At the SevenNet-0 (machine-learned potential) level, La2RuZn3 (R-3m, No. 166) (remark: doubtful: it relaxed to a cell whose proportions differ from the given one's by over 8%) shows a ΔH_f of -0.31 eV per atom.
At the PBE0 level, CdPbO3 (R-3, No. 148) (on the lattice of CdSnO3) shows a computed E_g^dir of 2.135 eV.
According to HSE06+D3(BJ), MgSiO3 (Pmma, No. 51) (remark: doubtful: it includes the strain energy of another functional's geometry) has an energy difference ΔE with respect to the Cmcm phase of -68.30 meV/atom.
According to optB86b-vdW, BaPbF6 (R-3m, No. 166) has a computed E_g^dir of 3.185 eV.
At the hybrid DFT (HSE06) level, GeSi3 (P-6m2) (-3% biaxial strain in the (0001) plane, other dimensions held) shows a computed E_g^dir of 1.924 eV.
At the hybrid DFT (HSE06) level, V2Ga3 (C2/m, No. 12) (remark: without LO-TO splitting) shows an ω_max(Γ) of 296 cm^-1.
According to DFT (r2SCAN), Au2Al2SeS3 (Cm, No. 8) (remark: without LO-TO splitting) has an ω_max(Γ) of 420 cm^-1.
According to PET-MAD-S 1.6 (machine-learned potential), Sc3MgAg2 (P4/mmm) has a compression modulus of 63 GPa.
According to PET-OMat-S+D3(BJ) (machine-learned potential), Mg3ZnO4 (Pm-3m, No. 221) (at 5 GPa) has a cell volume per atom of 9.2 Å^3/atom.
According to hybrid DFT (HSE06), Ca4GeSe5 (I4, No. 79) has a computed VBM–CBM gap of 2.84 eV.
According to r2SCAN+rVV10, SnWSe2Te2 (P3m1, No. 156) has an electronic DOS in a window of about ±0.2 eV centered on the Fermi energy of 0.272 states/eV per atom.
According to PET-OMAD-S+D3(BJ) (machine-learned potential), InAl3PSb3 (R3m, No. 160) (-3% uniaxial strain along [11-20], other dimensions held) has an E(ε) − E(0) of 7.915 meV/atom and a uniaxial stress (+ tensile, − compressive) of -3.161 GPa.
At the DFT (r2SCAN) level, AgCuAl2O4 (P-6m2, No. 187) (-3.6% biaxial strain in the (0001) plane, other dimensions held) shows an E(ε) − E(0) of 37.66 meV/atom and a half-trace of the in-plane stress tensor (compression negative) of -17.45 GPa.
According to TASK, Sc3TaO7 (C222_1, No. 20) has an electron effective mass m* of 1.44 m0.
At the DFT (r2SCAN) level, Zr6PtSi2 (P-62m) shows an electronic DOS in a window of about ±0.2 eV centered on the Fermi energy of 0.937 states/eV per atom.
According to PET-OMAD-S (machine-learned potential), TaPd2 (Immm, No. 71) has a cell volume per atom of 15.3 Å^3/atom. In the lab, it shows a volume of 15.36 Å³/atom (diffraction).
At the PET-OMAD-S (machine-learned potential) level, PtAgZn6 (P-6m2, No. 187) shows a compression modulus of 127 GPa.
According to r2SCAN+D3(BJ), CdCl2 (P-3m1, No. 164) has a lowest q = 0 optical phonon frequency ν_opt (minus sign if imaginary) of 139.7 cm^-1, a κ_l,avg (300 K) of 2.642 W/(m·K), a κ_ph(300 K) perpendicular to the c axis of 3.522 W/(m·K) and a directionally averaged lattice thermal conductivity at 300 K without isotope scattering of 2.663 W/(m·K).
According to MS1, In4PAsSb2 (Pmm2, No. 25) (at 3 GPa) (remark: doubtful: the gap is so narrow that the bands may be crossed or inverted) has a computed E_g^dir of 0.057 eV.
According to DFT (PBEsol), ScNbMoGa (P4mm, No. 99) (-0.5% biaxial strain in the (110) plane) has an electronic DOS in a window of about ±0.2 eV centered on the Fermi energy of 0.690 states/eV per atom, a Fermi velocity averaged over the Fermi surface of 3.104 10⁵ m/s, an E(ε) − E(0) of 0.597 meV/atom and a half-trace of the in-plane stress tensor (compression negative) of -1.086 GPa.
According to hybrid DFT (HSE06), AcRhH6 (R-3m, No. 166) has a ΔH_f of -0.61 eV per atom.
At the MACE-MPA-0 (machine-learned potential) level, MgHgSn2P4 (I-4, No. 82) shows a C44 of 25.03 GPa, a Poisson's ratio ν_H in the Hill approximation of 0.364, a polycrystalline P-wave velocity of 4.413 km/s, a polycrystalline transverse sound velocity of 2.041 km/s and a Debye temperature Θ_D from the average sound velocity of 232.3 K.
At the DFT (r2SCAN) level, WPd3 (I4/mmm, No. 139) (at 2.5 GPa) shows a lowest q = 0 optical phonon frequency ν_opt (minus sign if imaginary) of 122.7 cm^-1.
At the DFT (r2SCAN) level, Ti4TaCo3 (P4/mmm, No. 123) shows a lowest q = 0 optical phonon frequency ν_opt (minus sign if imaginary) of 70.00 cm^-1.
According to DFT (PBEsol), CoPt (P4/nmm, No. 129) has a computed VBM–CBM gap of 0.00 eV. As measured, CoPt (phase not stated) has a band gap of 0 eV (metallic, no gap).
At the DFT (r2SCAN) level, LiNb3O8 (Cm, No. 8) (at 2 GPa) shows a d_max from Li to its first coordination shell of 2.135 angstrom and a volume change of -1.594 %.
According to DFT (PBEsol), BeOsGe (I4mm, No. 107) has a ΔH_f of -0.23 eV per atom.
At the DFT (PBEsol) level, MgCdZn3S5 (R3m) (+2% biaxial strain in the (0001) plane) shows a lowest q = 0 optical phonon frequency ν_opt (minus sign if imaginary) of 35.11 cm^-1, an average high-frequency dielectric constant of 5.725, a direction-averaged n(0) of 2.393 and a birefringence (n_e − n_o) of -0.048.
According to DFT (PBEsol), Sb2S3 (Fdd2, No. 43) has a ΔH_f of -0.19 eV per atom. In experiments on Sb2S3 (amorphous, orange), the formation enthalpy is -0.3053 eV/atom (298 K).
At the TASK level, LiGaSbH (P3m1, No. 156) shows a computed E_g^dir of 2.289 eV.
At the MS1 level, Rb2HfFBr5 (I4mm, No. 107) shows a ΔH_f of -2.07 eV per atom.
According to SevenNet-0 (machine-learned potential), Mo3Co2Ni (P-6m2) has a C44 of 52.55 GPa and a Poisson's ratio ν_H in the Hill approximation of 0.441.